Calculated properties

EAM (force field) run on hcp Ru (space group P63/mmc), at 1.5 GPa finished: lowest q = 0 optical phonon frequency ν_opt (minus sign if imaginary) = 155.7 cm^-1
WC run on Ir2Sr (space group Fd-3m) finished: calculated bandgap = 0.0 eV [lab value: band gap 0 eV (a metal, no gap)]
DFT-PBEsol run on bcc Na, started as bcc finished: bulk elastic modulus = 9 GPa [lab value: bulk modulus 6.6 GPa (single crystal, 299 K, from single-crystal elastic constants)]
DFT-PBEsol run on zinc-blende GaAs (space group F-43m), -1.5% uniaxial strain along [110], other dimensions held finished: strain energy Es = 2.445 meV/atom
DFT-r2SCAN run on La3ScN (space group Pm-3m) finished: density of states within about 0.2 eV of the Fermi energy = 1.029 states/eV per atom, VRH shear modulus G = 31.43 GPa, VRH-averaged elastic modulus E = 79.76 GPa, C11 = 93.68 GPa, C12 = 39.39 GPa, C44 = 34.66 GPa
DFT (LDA) run on B2PSb (space group P-4m2), at 4 GPa finished: atomic volume = 14 Å^3/atom
PBEsol on HSE06 bands + spin-orbit coupling run on zinc-blende CdTe (space group F-43m) finished: electron mobility averaged over all directions at 300 K = 1282 cm² V⁻¹ s⁻¹, electron mobility (strain-plane average, 300 K) = 1282 cm² V⁻¹ s⁻¹, electron mobility perpendicular to the strained plane at 300 K = 1282 cm² V⁻¹ s⁻¹, directionally averaged hole mobility at 300 K = 100.6 cm² V⁻¹ s⁻¹, hole mobility at 300 K averaged over directions in the strained plane = 100.6 cm² V⁻¹ s⁻¹, hole mobility μ⊥ at 300 K (perpendicular to the strain plane) = 100.6 cm² V⁻¹ s⁻¹ [lab value: electron mobility 1000 cm²/(V s) (zinc blende, approximate), hole mobility 100 cm²/(V s) (maximum value)]
GW (G₀W₀@PBE) run on cubic diamond (C), at 8 GPa finished: calculated bandgap = 5.5 eV [lab value: C (diamond, Fd-3m): band gap 5.47 eV (undoped)]
PET-OMAD-S (machine-learned potential) run on rock-salt SrSe (space group Fm-3m) finished: atomic volume = 30 Å^3/atom [lab value: volume 30.23 Å³/atom (diffraction)]
AM05 run on GaAl2N3 (space group Immm), on the lattice of Sc2GaN3 finished: calculated bandgap = 1.1 eV [lab value: GaAl2N3 (alloy, P63mc): band gap 4.87 eV (film, optical transmittance and reflectance)]
DFT (LDA) run on CaCP2 (space group R-3m) finished: hole conductivity effective mass (directional harmonic mean) = 0.153 m_0, C11 = 38.01 GPa, C12 = 31.75 GPa, C13 = 33.87 GPa, C33 = 76.93 GPa
DFT-r2SCAN run on half-Heusler AlLiSi, at 10 GPa finished: atomic volume = 15 Å^3/atom [lab value: AlLiSi (F-43m) at ambient pressure: volume 17.38 Å³/atom (diffraction)]